Formula; Symmetry; Case; Theory; Remark; Result; measured
tetragonal palladium indium fluoride PdIn₂F₅; P4/mmm, No. 123; +2% (001) biaxial strain; PET-OMat-S (machine-learned potential); -; average volume per atom 20.7 Å3/atom; -
orthorhombic Hf₂SnGeO₈; Pmmn, No. 59; -; TPSS; doubtful: it includes the strain energy of another functional's geometry; ΔH_f -2.59 eV/atom; -
triclinic Co-Pd-Pt-Ni compound Co₄Pd₅PtNi₂; P1, No. 1; P1-ordered, unlike-pair fraction 35%; EAM (force field); -; relative energy taking the P1 atomic ordering with 40% unlike-species pairs as zero -2.317 meV atom⁻¹; -
tetragonal Cr-Co-Rh compound Cr₆CoRh; P4̄m2, No. 115; -; PBEsol; -; average volume per atom 11.5 Å3/atom; -
Fe3Pd4Si; I4/mmm; -; HSE06; not the ground state; ΔH_f -0.44 eV/atom; -
orthorhombic hafnium vanadium carbide HfV₂C₂; Immm, No. 71; -; PBEsol; -; average volume per atom 11.8 Å3/atom; -
hexagonal mercury selenide; P6₃/mmc, No. 194; -; HSE06; -; mean density of states in a window of roughly ±0.2 eV centred on E_F 0.077 states/eV per atom; -
fcc chromium; -; -; r2SCAN+rVV10; -; average volume per atom 11.5 Å3/atom; volume 12.46 Å³/atom (diffraction)
rhombohedral Sr₃Sb₂O₈; R3̄m, No. 166; (0001) plane strained biaxially by +2%, remaining dimensions unchanged; G0W0+BSE; -; "E_b (lowest direct exciton) 0.969 eV; lowest bright exciton energy 4.370 eV; BSE refractive index at 589 nm 1.848"; -
pyrite-type SiN₂; -; ε_[001] = -1.2%, uniaxial; HSE12; -; calculated VBM–CBM gap 7.41 eV; -
rhombohedral In₃GaNAs₃; R3m, No. 160; -; HSE06; -; mean density of states in a window of roughly ±0.2 eV centred on E_F 0.083 states/eV per atom; -
rhombohedral strontium lead bromide SrPb₂Br₆; R3̄m, No. 166; -; rVV10; -; minimum optical phonon frequency ω_min at the Γ point (imaginary modes negative) 17.84 cm⁻¹; -
Zn2Zr3O8; C2/m; -; SevenNet-l3i5 (machine-learned potential); -; minimum optical phonon frequency ω_min at the Γ point (imaginary modes negative) 65.12 cm⁻¹; -
trigonal SnPb₅Se₅Te; P3m1, No. 156; -; PET-MAD-S 1.6 (machine-learned potential); -; "elastic constant C44 36.11 GPa; isotropic Poisson ratio (VRH) 0.292; longitudinal acoustic velocity (polycrystalline average) 3.127 km/s; v_t (polycrystal) 1.696 km/s; Debye temperature Θ_D from the average sound velocity 181.0 K"; -
trigonal Zr₃Se₂Te₄; P3̄m1, No. 164; -; optB88-vdW; -; ΔH_f -1.10 eV/atom; -
hexagonal V-Pd compound VPd₃; P6₃/mmc, No. 194; -0.75% (0001) biaxial strain; PBEsol; -; average volume per atom 13.9 Å3/atom; unstrained VPd3 (I4/mmm): volume 14.34 Å³/atom (diffraction)
orthorhombic Pd-Au-Bi compound Pd₅AuBi₄; Immm, No. 71; +1.5% shear, axes [010] and [001]; PET-OMAD-S (machine-learned potential); -; "ΔE vs. the undeformed cell 0.190 meV atom⁻¹; shear stress σ_s 0.225 GPa"; -
tetragonal Ru-Al compound RuAl₂; I4/mmm, No. 139; -1.5% (100) biaxial strain; PBEsol+DMFT; -; "largest local d moment surviving at long times in the paramagnet 0.029 μB; largest unscreened (instantaneous) d-shell local moment 1.376 μB; quasiparticle mass renormalisation 1.095"; -
tetragonal Co-Pt compound Co₃Pt; I4/mmm, No. 139; ε_[001] = -3%, uniaxial; PBEsol; -; net magnetization 1.37 μ_B/atom; -
Sc2SbSe; Pmmn; -; r2SCAN; -; "mean density of states in a window of roughly ±0.2 eV centred on E_F 0.436 states/eV per atom; VRH shear modulus G 48.11 GPa; polycrystalline Young's modulus (Hill) 118.9 GPa; isotropic Poisson ratio (VRH) 0.236; longitudinal acoustic velocity (polycrystalline average) 5.194 km/s; v_t (polycrystal) 3.054 km/s"; -
orthorhombic perovskite cadmium titanate; Pnma, No. 62; -; optB88-vdW; -; orientationally averaged effective hole mass (harmonic average) 5.186 m0; -
orthorhombic magnesium strontium palladium oxide MgSr₂PdO₅; Immm, No. 71; -; PBEsol; -; ΔH_f -1.74 eV/atom; -
YSc2Pd3; P4/mmm; -1.6% biaxial strain in the (001) plane; vdW-DF-C09; -; calculated VBM–CBM gap 0.00 eV; -
PbS; Amm2; +1% biaxial strain in the (001) plane; PET-OMAD-S (machine-learned potential); doubtful: it relaxed to a cell whose proportions differ from the given one's by over 8%; average volume per atom 29.1 Å3/atom; unstrained PbS (Fm-3m): volume 25.91 Å³/atom (150 K, diffraction)